Task: estimate the r2SCAN meta-GGA result for Sc2InGaN4 (space group C2/m) (remark: without LO-TO splitting).
Answer: top optical phonon 643 cm-1

Q: What does HSE12 give for Au4Cu (space group I4/mmm)?
A: The volume is 16.5 Å³/atom.

Q: What does HSE06 hybrid DFT give for Cd5HgS4Te2 (space group P1)?
A: The density is 5.563 g/cm³, the mean distance to the nearest neighbour is 2.596 Å, the lattice constant a is 7.472 Å, the lattice constant b is 7.472 Å, the lattice constant c is 7.489 Å and the mean distance from the Hg site to its 4 nearest neighbours is 2.648 Å.

Q: What does r2SCAN meta-GGA give for Co2GeS4 (space group I-42m)?
A: The bulk modulus is 46 GPa.

Q: What does SG4 give for LaY3O6 (space group R3)?
A: The mean electronic relative permittivity is 4.347, the long-wavelength refractive index (mean over directions) is 2.085 and the birefringence (extraordinary less ordinary index) is -0.056.

Task: estimate the LDA (VWN)+SOC result for CaAg2Sn (space group Fm-3m).
Answer: calculated band gap 0.00 eV

Q: What does r2SCAN+D3(BJ) give for TiPt2S2Se4 (space group P3m1)?
A: The lattice constant a is 3.619 Å, the lattice constant c is 16.42 Å, the density is 7.292 g/cm³, the mean distance to the nearest neighbour is 2.473 Å, the shortest distance from Ti to its first shell of neighbours is 2.447 Å and the longest distance from Ti to its first shell of neighbours is 2.590 Å.

Task: estimate the DFT (PBEsol) result for TiNbSiGe (space group Pmm2).
Answer: lattice constant a 3.587 Å, lattice constant b 3.786 Å, lattice constant c 4.556 Å, density 6.480 g/cm³ and mean distance to the nearest neighbour 2.610 Å

Task: estimate the r2SCAN+D3(BJ)-ATM result for zinc carbodiimide (space group I-42d) (under uniaxial strain of -0.5% in the [110] direction).
Answer: mean electronic relative permittivity 3.473 and long-wavelength refractive index (mean over directions) 1.864

Task: estimate the DFT-LDA result for Mg2Si2PSbAs2 (space group C2) ((001) in-plane biaxial strain of -1.5%).
Answer: volume 23.5 Å³/atom

Task: estimate the evGW0@r2SCAN result for Zn2CdHgS3Se (space group Pm) ((001) in-plane biaxial strain of +1.2%).
Answer: calculated smallest direct gap 1.607 eV

Q: What does r2SCAN meta-GGA give for NiCu2 (space group Cmcm)?
A: The density is 9.300 g/cm³, the mean distance to the nearest neighbour is 2.470 Å, the lattice constant a is 7.481 Å, the lattice constant b is 4.325 Å, the lattice constant c is 4.101 Å and the mean distance from the Ni site to its 12 nearest neighbours is 2.497 Å.

Task: estimate the SCAN+rVV10 result for SrO2 (space group C2/c) (at 7.5 GPa).
Answer: volume 12.9 Å³/atom
In the lab, SrO2 (I4/mmm) at ambient pressure shows a volume of 13.76 Å³/atom (diffraction).

Task: estimate the HISS result for monoclinic zinc tungsten oxide.
Answer: calculated smallest direct gap 5.402 eV

Q: What does DD-PBE0 give for InGa2Al3Sb6 (space group Pmm2)?
A: The calculated band gap is 0.83 eV.

Task: estimate the optPBE-vdW result for Ti3O (space group Cmmm).
Answer: calculated band gap 0.00 eV

Q: What does TASK give for lithium aluminum ditelluride (space group P-3m1)?
A: The mean electron mass is 0.32 m_e.

Q: What does r2SCAN meta-GGA give for Ba2AsTaO6 (space group Fm-3m)?
A: The volume is 14.3 Å³/atom.

Q: What does DFT (PBEsol) give for Cd3Zn3S2Se4 (space group Cm)?
A: The transverse speed of sound in a polycrystal is 2.010 km/s and the elastic Debye temperature is 233.0 K.

Task: estimate the rVV10 result for ZrMn2S6 (space group P-3m1).
Answer: elastic constant C44 12.62 GPa, largest spin moment on one atom 2.955 μB and Poisson's ratio (Hill average) 0.230

Q: What does MACE-MPA-0 (machine-learned potential) give for Sr2Ru4Ge2AsP (space group Amm2)?
A: The transverse speed of sound in a polycrystal is 2.600 km/s and the elastic Debye temperature is 318.1 K.

Task: estimate the PBEsol+DMFT result for TaMoRu3Ag3 (space group P-6m2).
Answer: largest lasting moment of a d shell in the paramagnet 0.167 μB, largest instantaneous moment of a d shell 1.841 μB and mass enhancement of the quasiparticles 1.164

Q: What does HSE06 hybrid DFT give for TaPt5 (space group Cmmm)?
A: The calculated band gap is 0.00 eV.

Task: estimate the OFR2 result for MoRh2 (space group Cmcm).
Answer: calculated band gap 0.00 eV
When MoRh2 (ε, hexagonal, P63/mmc) is measured, the band gap is 0 eV (a metal, no gap).